Calculated properties

When MgSe (zinc blende, F-43m) is measured, the band gap is 4.05 eV (300 K). According to HSE06@PBE, wurtzite magnesium selenide in P63mc, hexagonal has a calculated band gap of 3.57 eV.
At the LDA level, AlGa3N2P2 in Pm, monoclinic shows a calculated band gap of 0.00 eV.
According to PBEsol, Sn3S2Se4 in Cm, monoclinic has a calculated band gap of 0.51 eV.
In the lab, MgSiAs2 (I-42d) shows a band gap of 1.83 eV. At the HSE06@PBE level, MgSiAs2 in Pna21 shows a calculated band gap of 2.02 eV.